DFT results

[PBEsol] PbSiO4 [No. 109]: calculated band gap = 0.65 eV
[PBEsol] CsCl-type ScRu: elastic constant C44 = 47.18 GPa, Drude plasma energy (mean over directions) = 7.558 eV, resistivity times mean free path, ρλ (mean over directions) = 6.230 10⁻¹⁶ Ω m², Poisson's ratio (Hill average) = 0.337, longitudinal speed of sound in a polycrystal = 5.516 km/s, transverse speed of sound in a polycrystal = 2.735 km/s
[PET-OMat-S (machine-learned potential)] ordered In0.5Al0.5N [No. 166]: volume = 10.7 Å³/atom
[GFN1-xTB (tight binding)] fcc palladium, +1.2% [001] uniaxial strain: energy relative to the unstrained cell = -0.060 meV/atom, uniaxial stress, positive in tension = 0.106 GPa
[PBEsol on HSE06 bands with spin–orbit coupling] 3C-SiC [F-43m], +3% uniaxial strain along [111]: electron mobility at 300 K (mean over directions) = 1718 cm²/(V s), electron mobility at 300 K (along the stress) = 1806 cm²/(V s), electron mobility at 300 K (across the stress, on average) = 1674 cm²/(V s), hole mobility at 300 K (mean over directions) = 241.2 cm²/(V s), hole mobility at 300 K (along the stress) = 77.25 cm²/(V s), hole mobility at 300 K (across the stress, on average) = 323.2 cm²/(V s); vs lab value: unstrained SiC (3C, F-43m): hole mobility 40 cm²/(V s) (300 K, maximum); unstrained SiC (zincblende, F-43m): electron mobility 950 cm²/(V s) (298 K)
[WC] luzonite-type In0.25Ga0.75P: mean electron effective mass = 0.13 m_e
[MACE-MPA-0 (machine-learned potential)] hexagonal niobium diboride, -1% [0001] uniaxial strain: volume = 9.5 Å³/atom
[PBEsol] ordered Ga0.25Al0.75N [No. 121], -1.5% isotropic strain within the (100) plane: lattice constant c = 8.679 Å, density = 4.070 g/cm³, mean distance to the nearest neighbour = 1.891 Å, shortest distance from N to its first shell of neighbours = 1.882 Å, longest distance from N to its first shell of neighbours = 1.944 Å, strain normal to the (100) plane = 1.590 %
[PBEsol] α-alane (aluminum hydride), +1.5% isotropic strain within the (0001) plane: volume = 8.2 Å³/atom; vs lab value: unstrained AlH3 (Pnnm): volume 9.52 Å³/atom (293 K, diffraction)
[r2SCAN+D4] CaZn2Sb2 [P-3m1], -0.5% biaxial strain in the (0001) plane: energy relative to the unstrained cell = 0.470 meV/atom, mean in-plane stress, positive in tension = -0.613 GPa
[WC] KYS2 [R-3m]: calculated smallest direct gap = 2.889 eV
[r²SCAN] hexagonal vanadium diboride, P = 15 GPa: phonon-limited resistivity at 300 K = 6.5 μΩ cm; vs lab value: VB2 (P6/mmm) at ambient pressure: resistivity 16 μΩ cm